Q: What does PBEsol give for a freestanding sheet of Nb2CS2?
A: The calculated E_gap is 0.00 eV.

Experiment gives bulk Sb2S3 (orthorhombic) a band gap of 1.7 eV (0 K, approximate).
Q: What does PBE+D3(BJ) give for a freestanding sheet of antimony trisulfide (#166) (3 layers)?
A: The calculated E_gap is 0.39 eV.

In experiments on NbN (phase not stated), the band gap is 0 eV (a metal, no gap).
Q: What does PBE+rVV10L give for WC-type NbN (P-6m2)?
A: The calculated E_gap is 0.00 eV.

Q: What does HSE06@PBE give for a freestanding sheet of WSeTe (#164) (1 layer)?
A: The calculated E_gap is 1.83 eV.

Q: What does LDA give for Mg4SiGe(101) surface (#123) (14.5 Å film)?
A: The calculated E_gap is 0.30 eV.

Task: estimate the HSE06 result for GdErV2O8 (#119).
Answer: calculated E_gap 0.00 eV

Q: What does HSE06@PBE give for K5NaSb2O8 (#3)?
A: The calculated E_gap is 3.55 eV.

Q: What does PBE give for a sheet of Al4InGaSe6?
A: The calculated E_gap is 2.11 eV.

Task: estimate the r2SCAN result for Mg3ZnO4(11-20) surface (#166) (7.5 Å film).
Answer: calculated E_gap 1.87 eV

When bulk Ni2Si (Pnma) is measured, the band gap is 0 eV (metallic, no gap).
Task: estimate the PW91 result for the (100) surface of Ni2Si (Pnma) (9.8 Å film).
Answer: calculated E_gap 0.00 eV

Task: estimate the SCAN result for Pt2NiPdSi4 (#6).
Answer: calculated E_gap 0.00 eV

Task: estimate the PBE result for TaNbN2 (#7).
Answer: calculated E_gap 0.49 eV

Experimentally, bulk HfSiO4 (amorphous) has a band gap of 6.0 eV.
Task: estimate the HSE06@PBE result for the (110) surface of HfSiO4 (I41/amd) (7.0 Å film).
Answer: calculated E_gap 5.99 eV

In the lab, BN (hexagonal, P63/mmc) shows a band gap of 5.97 eV (single crystal).
Q: What does HSE06@PBE give for boron nitride (#42)?
A: The calculated E_gap is 4.64 eV.

When WS2 (R3m) is measured, the optical gap is 2.07 eV (3R).
Task: estimate the HSE06@PBE result for 3R-WS2 (R3m).
Answer: calculated E_gap 1.35 eV

Q: What does PBE give for Sr2MnSnO6 (#164)?
A: The calculated E_gap is 1.56 eV.

Measurements on MgCl2 (R-3m) find a band gap of 9.2 eV.
Task: estimate the LDA result for beta-magnesium chloride (#164).
Answer: calculated E_gap 5.18 eV

Task: estimate the PBE result for KLaHf2O6 (#121).
Answer: calculated E_gap 4.07 eV

Task: estimate the PBE0@PBE result for Zn2SSe (#26).
Answer: calculated E_gap 3.34 eV

Task: estimate the PBE result for a (10-10) thin film of NaHg2 (about 14 Å thick, with Ag for the outermost Hg).
Answer: calculated E_gap 0.00 eV

Q: What does PBE give for titanium orthosilicate(100) surface (#65) (6.3 Å film)?
A: The calculated E_gap is 3.11 eV.

In the lab, bulk SnO2 (rutile, P42/mnm) shows a band gap of 3.62 eV (298 K).
Task: estimate the PBEsol result for tin dioxide(0001) surface (#154) (6.3 Å film).
Answer: calculated E_gap 1.43 eV

When SnO (P4/nmm) is measured, the optical gap is 4.2 eV (nanostructure, 1 layer, electron energy-loss onset).
Q: What does rVV10 give for a sheet of α-SnO (P4/nmm) (1 layer)?
A: The calculated E_gap is 2.95 eV.

Q: What does PBEsol give for CoNiGeSi(010) surface (#26) (17.8 Å film)?
A: The calculated E_gap is 0.00 eV.

When PbWO4 (I41/a) is measured, the optical gap is 3.8 eV (Urbach fit of room-temperature absorption edge).
Q: What does HSE06@PBE give for scheelite-type lead tungstate (#88)?
A: The calculated E_gap is 4.52 eV.

Q: What does r²SCANh give for Al4MgZnO8 (F-43m)?
A: The calculated E_gap is 5.93 eV.

Q: What does LDA give for a freestanding sheet of InGaSSe (#186) (1 layer)?
A: The calculated E_gap is 1.99 eV.

Q: What does PBE0 give for Cs6Y2ScAs3Se3 (P-62m)?
A: The calculated E_gap is 0.95 eV.

Q: What does PBE0@PBE give for SnPtS4(110) surface (#74) (5.1 Å film)?
A: The calculated E_gap is 1.63 eV.

Q: What does r2SCAN give for Cd2Zn8TeS5Se4 (#6)?
A: The calculated E_gap is 1.57 eV.

Q: What does PBE give for Ru3Ni(110) surface (#36) (4.5 Å film)?
A: The calculated E_gap is 0.00 eV.

Task: estimate the optB88-vdW result for the (11-20) surface of Mg2Zn2S3Se (P3m1) (3.9 Å film).
Answer: calculated E_gap 3.43 eV